Formula; Symmetry; System; Functional; Remark; Result; expt.
ordered Zr0.5Ti0.5Te2; P2/m; +2.4% isotropic strain within the (100) plane; r2SCAN+rVV10; -; calculated band gap 0.00 eV; -
LaAs2O4Br; P4/mmm; -; DFT-r2SCAN; -; formation energy from the elements -1.72 eV atom⁻¹; -
Cs2SiP2; Ibam; -; DFT (LDA); -; cell volume per atom 30.3 A^3/atom; volume = 32.66 Å³/atom (diffraction)
V4TiC4; I4/m; -; PET-OMAD-S (machine-learned potential); -; cell volume per atom 9.9 A^3/atom; -
ordered SrPtSi1.5Ge1.5; C2; -; DFT-r2SCAN; -; cell volume per atom 19.6 A^3/atom; -
ordered Cs2Si0.5Ge0.5S3; Cm; at 2 gigapascals; DFT-r2SCAN; without LO-TO splitting; highest-frequency Γ mode without LO–TO splitting 595 1/cm; -
Cu2HgPbS2Te2; Fmm2; -; DFT-r2SCAN; -; average DOS within approximately ±0.2 eV of the Fermi level 0.354 states/eV per atom; -
ordered Ge0.25Si0.75; R-3; -0.5% isotropic strain within the (0001) plane; Tersoff (force field); -; "E(ε) − E(0) 0.474 meV atom⁻¹; ⟨σ∥⟩ (tension positive) -0.780 GPa"; -
Ba2PtAu; Amm2; at 3 gigapascals; DFT-PBEsol; without LO-TO splitting; highest-frequency Γ mode without LO–TO splitting 120 1/cm; -
Li4BaAs2; R-3m; -; DFT-PBEsol; -; effective mass of electrons 0.39 m_0; -
ordered Ge0.5Si2.5N4; F-43m; -; DFT-PBEsol; -; calculated band gap 3.42 eV; -
ordered TiW0.5Mo0.5SSe3; Pmm2; -; HSE06+D3(BJ); -; average DOS within approximately ±0.4 eV of the Fermi level 0.273 states/eV per atom; -
InGa2Sb3; Pmm2; -; DFT-r2SCAN; -; "softest optical mode frequency at q = 0 (negative if unstable) 38.33 1/cm; κl,avg (300 K) 13.76 W m-1 K-1; isotopically pure lattice thermal conductivity κ_pure at 300 K, averaged over x, y and z 13.89 W m-1 K-1"; -
NiLiZn5; P4/mmm; -; MACE-MPA-0 (machine-learned potential); -; formation energy from the elements -0.09 eV atom⁻¹; -
ZrCuSi2; P4/nmm; -; DFT-HSE06; -; formation energy from the elements -0.56 eV atom⁻¹; -
Ga6N5As; P31m; -; N12; -; effective mass of electrons 0.15 m_0; -
MoNb2AlC2; P3m1; -; DFT-PBEsol; without LO-TO splitting; highest-frequency Γ mode without LO–TO splitting 689 1/cm; -
BaLaCuO4; I4mm; -; DFT-HSE06; doubtful: it relaxed to a cell whose proportions differ from the given one's by over 8%; calculated band gap 0.00 eV; -
Ru3Ir2Ag; P3m1; -; DFT-r2SCAN; -; "unit-cell edge length a 2.706 Å; cell parameter along the c axis 13.54 Å; density 15.39 g/cm3; ⟨dNN⟩ 2.659 Å"; -
InAl2SbAs2; Cm; -; DFT-PBEsol; -; effective mass of electrons 0.06 m_0; -
body-centered cubic Na; -; (111) in-plane biaxial strain of -2.25%, no out-of-plane cell relaxation; rVV10; -; "average DOS within approximately ±0.2 eV of the Fermi level 0.431 states/eV per atom; mean carrier speed at the Fermi energy 11.02 10⁵ m/s; orientationally averaged unscreened plasma frequency 6.314 eV; in-plane Drude plasma frequency 6.316 eV; ωp ∥ c 6.310 eV; ρ0λ averaged over transport directions 13.12 10⁻¹⁶ Ω m²"; unstrained Na (Im-3m): plasma energy = 5.91 eV (from optical plasma edge, core polarisation neglected), plasma energy = 5.7 eV (Drude fit to optical data)
CdMgZnSSe2; Cc; -; DFT-PBEsol; -; "direction-averaged hole mass mh (harmonic mean) 0.338 m_0; G_Hill 19.57 GPa; E_Hill 52.72 GPa; highest zone-center phonon frequency of the computed cell 337.5 1/cm; energy relative to the composition-weighted average of CdZn2SSe2 and CdMg2SSe2 in their Imm2 forms 4.658 meV atom⁻¹; Voigt-Reuss-Hill Poisson ratio ν_VRH 0.347"; -
WHfMoO6; P312; -; DFT-PBEsol; without LO-TO splitting; highest-frequency Γ mode without LO–TO splitting 697 1/cm; -
HgMn3S2Te2; R3m; -; r2SCAN+rVV10; not the ground state; largest single-site spin moment (m_max) 4.516 μB; -
La2InGa3Al4; Amm2; -; MACE-MPA-0 (machine-learned potential); -; formation energy from the elements -0.44 eV atom⁻¹; -
Ti2Os; P-3m1; -; SevenNet-l3i5 (machine-learned potential); -; "G_Hill 45.80 GPa; E_Hill 127.3 GPa; c11 253.0 GPa; c12 164.9 GPa; c13 159.6 GPa; c33 258.1 GPa"; -
Ag8Al; I4/mmm; -1.5% biaxial strain in the (110) plane; DFT-PBEsol; without LO-TO splitting; highest-frequency Γ mode without LO–TO splitting 210 1/cm; -
CsSrH2F; P4/mmm; +3% isotropic strain within the (001) plane; r2SCAN+D3(BJ); -; "softest optical mode frequency at q = 0 (negative if unstable) 27.80 1/cm; orientationally averaged electronic relative permittivity εr,∞ 2.709; zero-frequency electronic refractive index (directional average) 1.646; Δn (ne − no) -0.018"; -
BaSr2Pb3Se5S; P1; -; DFT-HSE06; -; "density 6.139 g/cm3; ⟨dNN⟩ 3.042 Å; unit-cell edge length a 7.667 Å; length of lattice vector b 7.668 Å; cell parameter along the c axis 7.670 Å; average distance between S and its 6 nearest neighbours 3.083 Å"; -
alpha-WP2; -; -1.5% isotropic strain within the (100) plane; DFT-HSE06; -; calculated band gap 0.00 eV; unstrained WP2 (Cmc21): band gap = 0 eV (a metal, no gap)
Zr2TiPdSi4; Pm; -; AM05; -; average DOS within approximately ±0.2 eV of the Fermi level 0.557 states/eV per atom; -
ordered Zn0.5Cd0.5Se0.25Te0.75; Amm2; -; TASK; -; direction-averaged hole mass mh (harmonic mean) 0.284 m_0; -